Calculated properties

At the GGA-PBEsol level, ordered AlP₀.₅Sb₀.₅ (space group #115) shows a shear modulus (VRH average) of 36.00 GPa, a Hill-averaged Young's modulus of 91.70 GPa, an elastic constant C11 of 123.9 GPa, an elastic constant C12 of 28.89 GPa and an elastic constant C13 of 50.62 GPa. At the GGA-PBEsol level, WC-type VN (space group P-6m2) shows a formation energy from the elements of -1.41 eV per atom. Measurements on VN (Fm-3m) find a formation enthalpy of -217.2 kJ/mol (298 K). According to GGA-PBEsol, C₃Ge₃Sn₂ (space group #156) (at 6 GPa) has a density of states within about 0.2 eV of the Fermi energy of 0.309 states/eV per atom. At the GGA-PBE level, Al₄GaIn₂N₇ (space group #44) shows a conduction-band effective mass of 0.20 m_0. According to MACE-MPA-0 (machine-learned potential), Cl₆Na₂WZr (space group #164) (remark: doubtful: it relaxed to a cell whose proportions differ from the given one's by over 8%; without LO-TO splitting) has an ω_max(Γ) of 277 cm-1. According to GGA-PBEsol, InN₇Sc₃Y₃ (space group #160) ((0001) biaxial strain, ε = -1.5%) has a mean atomic volume of 12.4 A^3/atom. According to GGA-PBE, beta-Cr₂N (space group #162) has a mean atomic volume of 9.7 A^3/atom. Experiment gives Cr2N (P-31m) a volume of 9.97 Å³/atom (diffraction). According to optB88-vdW, Hf₂NaO₆Sc (space group #121) has a directionally averaged hole effective mass (harmonic mean) of 1.279 m_0. According to PW91, BNbRu (space group #189) has a density of states within about 0.2 eV of the Fermi energy of 0.652 states/eV per atom. According to PBE+U, Ag₃Mn₄O₈ (space group #59) has an a of 2.960 Å, a b-axis lattice constant of 12.53 Å and a c-axis lattice parameter of 11.06 Å. According to GGA-PBE, Ge3C (space group P3m1) (remark: without LO-TO splitting) has an ω_max(Γ) of 597 cm-1. At the PBE+D3(BJ) level, ordered Sn₀.₁₂₅Ge₀.₁₂₅Si₀.₇₅O₂ (space group #5) ((010) biaxial strain, ε = +2%) shows a conduction-band effective mass of 0.81 m_0. At the optB88-vdW level, F₃KMn (space group #123) (cell parameters taken from KFeF₃) shows a total magnetic moment per atom of 0.00 μ_B/atom. At the GGA-PBE level, GaLuO₃ (space group #161) (remark: without LO-TO splitting) shows an ω_max(Γ) of 611 cm-1. At the GGA-PBEsol level, cubic F₂Pb ((111) biaxial strain, ε = +3%) (remark: doubtful) shows a static k value of 42.6. Experimentally, unstrained F2Pb (fluorite, Fm-3m) has a static permittivity of 29 (single crystal, 298 K). According to PBE+U, GdGePd₂ (space group #62) has a formation energy from the elements of -0.87 eV per atom. According to GFN1-xTB (tight binding), C₂Ge₂HfSi₃ (space group #156) has a mean atomic volume of 17.6 A^3/atom. At the PBE+U level, Cs₂O₁₃V₆ (space group #12) shows a formation energy from the elements of -2.42 eV per atom. According to GGA-PBE, AgCu₂Pd₃Sn₂ (space group #6) has a mean atomic volume of 16.4 A^3/atom. According to PBE+D3(BJ), AlLa₃ (space group #221) has a B_0 of 43 GPa. According to r2SCAN+D3(BJ), LiCl (space group Pm-3m) has a calculated density of 2.096 g cm⁻³, a mean nearest-neighbour distance of 2.794 Å, an a of 3.226 Å and a minimum nearest-neighbour distance for Li of 2.794 Å. Measurements on LiCl (Fm-3m) find a density of 2.07 g/cm³ (theoretical density). At the HSE level, Bi₂FeO₆Sc (space group #146) (ε_biax = +2% in the (0001) plane, all other strains zero) shows a highest spin moment of any atom of 4.202 μB. At the r²SCAN level, AlC₂Nb₃ (space group #194) shows a formation energy from the elements of -0.69 eV per atom. According to r²SCAN, Ag₂CuSn (space group #187) (at 4 GPa) has an a of 3.009 Å, a c-axis lattice parameter of 17.68 Å, a calculated density of 9.531 g cm⁻³ and a mean nearest-neighbour distance of 2.755 Å.